Computed values

We ran HSE06 on NbGdBa2O6 double perovskite (I4/m) and found that its ion-clamped dielectric constant is 4.26.
We ran BLYP on Cr2CoO4 spinel and found that its ion-clamped dielectric constant is 10.7.
We ran PBEsol on gamma-CuBr (F-43m) and found that its ion-clamped dielectric constant is 6.67. Experiment gives it an electronic permittivity of 4.062.
When AlN (at the r2SCAN geometry) is calculated with r2SCAN with independent particles and HSE06's gap, the ion-clamped dielectric constant is 3.97. Experimentally, it has an electronic permittivity of 4.6.
We ran revPBE+D3 on rock-salt BaSe (Fm-3m) and found that its ion-clamped dielectric constant is 5.24. Experimentally, BaSe (Fm-3m) has an electronic permittivity of 4.97 (rock-salt).
We ran r2SCAN+D3 on Li2B4O7 (I41cd) and found that its ion-clamped dielectric constant is 2.55.
We ran r²SCAN on perovskite ZnKF3 (using the r2SCAN-rVV10 relaxed structure) and found that its ion-clamped dielectric constant is 2.28. Experimentally, it has an electronic permittivity of 2.34 (cubic perovskite).
We ran RPBE on perovskite MnRbF3 and found that its ion-clamped dielectric constant is 2.50. As measured, it has an electronic permittivity of 2.1 (300 K, infrared reflectivity).
When alpha-SnS (using the r2SCAN-rVV10 relaxed structure) is calculated with r2SCAN+rVV10 with independent particles and G0W0's gap, the ion-clamped dielectric constant is 11.6. In the lab, SnS (Pnma) shows an electronic permittivity of 14 (single crystal, along c, 300 K, oscillator fit to polarised far-infrared reflectivity).
When wolframite WNiO4 is calculated with B3LYP, the ion-clamped dielectric constant is 5.01.
When NbYbSr2O6 (P21/c) is calculated with HSE06+D3, the ion-clamped dielectric constant is 4.07.
When Ba5Ta4O15 (P-3m1) is calculated with r²SCAN, the ion-clamped dielectric constant is 4.37.